| Compound | Space group | Case | observed | Theory | Remark | Result |
|---|---|---|---|---|---|---|
| NaKHgTe | No. 216 | - | - | DFT-r2SCAN | - | electron effective mass m* 0.30 m0 |
| Pt₂Se₃Te | No. 156 | pressurized to 2 GPa | - | optPBE-vdW | - | D(E) averaged from about 0.2 eV below to about 0.2 eV above EF 0.323 states/eV per atom |
| Sc₂InAlN₄ | No. 156 | - | - | DFT-PBEsol | - | E_f -1.20 eV per atom |
| Tl2CdZnF6 | P4/mmm | +2.4% biaxial strain in the (001) plane | - | DFT-PBEsol | - | E_strained − E_unstrained 6.768 meV per atom; average in-plane stress (tensile positive) 2.773 GPa |
| Rb₂AuH₅ | No. 107 | +1.2% (001) biaxial strain | - | HISS+SOC | - | calculated direct band gap 2.928 eV; E_strained − E_unstrained 0.399 meV per atom; average in-plane stress (tensile positive) 0.266 GPa |
| hexagonal lanthanum(III) oxide | - | under uniaxial strain of +1% in the [1-100] direction | unstrained La2O3 (P-3m1): band gap 5.4 eV | DFT-HSE06 | - | calculated electronic band gap 5.22 eV |
| BaScCuTe₃ | No. 63 | - | - | PET-MAD-S 1.6 (machine-learned potential) | - | lowest q = 0 optical phonon frequency ν_opt (minus sign if imaginary) 43.53 cm^-1; orientation-averaged phonon thermal conductivity at room temperature 1.739 W m-1 K-1; directionally averaged lattice thermal conductivity at room temperature without isotope scattering 1.750 W m-1 K-1 |
| YAl2Ge2 | P-3m1 | - | volume 20.52 Å³/atom (diffraction) | vdW-DF2 | - | atomic volume 22.6 Å³ per atom |
| LiCu₂VSe₄ | No. 111 | - | - | DFT-PBEsol | - | C33 33.22 GPa; C44 3.18 GPa; ν (Hill average) 0.310 |
| Sr₂CN₂F₂ | No. 164 | under uniaxial strain of -0.5% in the [1-100] direction | - | SevenNet-l3i5 (machine-learned potential) | - | E_strained − E_unstrained 0.089 meV per atom; tension-positive uniaxial stress -0.323 GPa |
| BaCaBi₂O₄I₂ | No. 38 | +2% (001) biaxial strain | - | DFT-r2SCAN | - | static relative permittivity 16.2 |
| Ru2AuAl3 | Cmmm | - | - | DFT (LDA) | doubtful: it includes the strain energy of another functional's geometry | E_f -0.67 eV per atom |
| K₂Ba₂AsP | No. 115 | - | - | r2SCAN+D3(BJ) | - | E_f -0.93 eV per atom |
| HfScSi | No. 46 | - | - | PET-OMat-S (machine-learned potential) | - | lowest q = 0 optical phonon frequency ν_opt (minus sign if imaginary) 90.85 cm^-1 |
| La2RhGa | P4/mmm | - | - | DFT-PBEsol | - | D(E) averaged from about 0.2 eV below to about 0.2 eV above EF 0.799 states/eV per atom; Fermi velocity averaged over the Fermi surface 4.056 10⁵ m/s; C11 111.9 GPa; C12 70.68 GPa; C13 55.22 GPa; C33 77.29 GPa |
| Ag2Pd3Zn | P4/mmm | - | - | r2SCAN+rVV10 | - | D(E) averaged from about 0.2 eV below to about 0.2 eV above EF 0.276 states/eV per atom |